Calculated properties

Ni3S4 (space group Fd-3m) / r²SCAN / average volume per atom 14.8 Å^3/atom; vs expt.: volume 15.10 Å³/atom (diffraction)
In3GaSb2As2 (space group R3m) / SevenNet-l3i5 (machine-learned potential) / average volume per atom 31.5 Å^3/atom
scandium aluminate (space group R3c, No. 161), +0.8% (0001) biaxial strain / DFT-LDA / average volume per atom 9.6 Å^3/atom; vs expt.: unstrained ScAlO3 (Pnma): volume 9.30 Å³/atom (293 K, diffraction)
NaCl-type copper(I) bromide / r²SCAN / average volume per atom 19.2 Å^3/atom; vs expt.: CuBr (F-43m): volume 23.03 Å³/atom (diffraction)
antiperovskite Ca3OSn (space group Pm-3m, No. 221), +2.25% [001] uniaxial strain / DFT-LDA / average volume per atom 21.5 Å^3/atom; vs expt.: unstrained Ca3OSn (Pm-3m): volume 22.59 Å³/atom (diffraction)
hcp palladium / GGA-PBE / average volume per atom 15.4 Å^3/atom; vs expt.: Pd (Fm-3m): volume 14.71 Å³/atom (diffraction)
silica (space group I4_1/amd, No. 141) / BLYP+D4 / average volume per atom 8.6 Å^3/atom; vs expt.: SiO2 (P3221): volume 12.54 Å³/atom (diffraction)
2H-WSe2 (space group P63/mmc), -3% biaxial strain in the (0001) plane / PBE+D3(BJ) / average volume per atom 18.9 Å^3/atom; vs expt.: unstrained WSe2 (P63/mmc): volume 20.26 Å³/atom (diffraction)
CGe8Pb3 (space group Pm, No. 6) / DFT-LDA / average volume per atom 23.7 Å^3/atom
Cu2La (space group P6/mmm, No. 191), P = 3 GPa / GGA-PBE / average volume per atom 20.1 Å^3/atom; vs expt.: Cu2La (P6/mmm) at ambient pressure: volume 20.76 Å³/atom (diffraction)
InPdSc2 (space group F-43m, No. 216) / r²SCAN / average volume per atom 19.4 Å^3/atom
AlGaN2 (space group P3m1, No. 156), +2% (0001) biaxial strain / GGA-PBEsol / average volume per atom 11.2 Å^3/atom
Cs2GeI6Sr (space group P4/mmm, No. 123), P = 1.5 GPa / PBE+D3 / average volume per atom 44.7 Å^3/atom
Sr2H2ClBr (space group P4mm), at 4 GPa / PET-OMAD-S (machine-learned potential) / average volume per atom 18.2 Å^3/atom
tin disulfide (space group Fd-3m, No. 227), +2.25% (001) biaxial strain / GGA-PBE / average volume per atom 25.0 Å^3/atom
NbTe6Zr2 (space group C2/m, No. 12) / PET-OMat-S (machine-learned potential) / average volume per atom 30.8 Å^3/atom
Ba2ZrTiO6 (space group P4/mmm), +1% uniaxial strain along [110] / GGA-PBE / average volume per atom 14.3 Å^3/atom
Hf3ZrN4 (space group C2/m), -1% biaxial strain in the (010) plane / GGA-PBE / average volume per atom 11.6 Å^3/atom
BaCrSb2 (space group I4/mmm, No. 139), -0.75% [001] uniaxial strain / PET-OMat-S (machine-learned potential) / average volume per atom 31.1 Å^3/atom
Mn6MoO16Sr4 (space group I-43m, No. 217) / PBE+U / average volume per atom 17.8 Å^3/atom
AlAs2Ga3P2 (space group Fmm2, No. 42) / GFN1-xTB (tight binding) / average volume per atom 22.7 Å^3/atom
B4Nb2ScV (space group Pm, No. 6) / r2SCAN+rVV10 / average volume per atom 11.1 Å^3/atom
W2GeSi3 (space group I41md), +1% uniaxial strain along [001] / MACE-MPA-0 (machine-learned potential) / average volume per atom 14.0 Å^3/atom
trigonal potassium hexafluorogermanate, -0.75% [0001] uniaxial strain / GGA-PBEsol / average volume per atom 14.1 Å^3/atom; vs expt.: unstrained K2GeF6 (P-3m1): volume 14.13 Å³/atom (diffraction)
CSi3 (space group P3m1) / PET-OMat-S (machine-learned potential) / average volume per atom 14.8 Å^3/atom
BiGeInS4 (space group R3m, No. 160) / rev-vdW-DF2 / average volume per atom 23.2 Å^3/atom
Cd2SeTe (space group P-4m2, No. 115) / r²SCAN / average volume per atom 32.0 Å^3/atom
CsLuTi2O6 (space group Amm2), at 1.5 GPa / SevenNet-l3i5 (machine-learned potential) / average volume per atom 12.9 Å^3/atom
ReSSe (space group P-1), +2% biaxial strain in the (001) plane / PET-OMat-S+D3(BJ) (machine-learned potential) / average volume per atom 19.5 Å^3/atom
Cd3HgSe4 (space group Pm) / PBE+D3(BJ) / average volume per atom 29.0 Å^3/atom
antifluorite magnesium stannide (space group Fm-3m, No. 225) / r²SCAN / average volume per atom 25.6 Å^3/atom; vs expt.: volume 25.80 Å³/atom (diffraction)
Fe3Ni9Ta4 (space group P-6m2, No. 187) / GGA-PBE / average volume per atom 12.3 Å^3/atom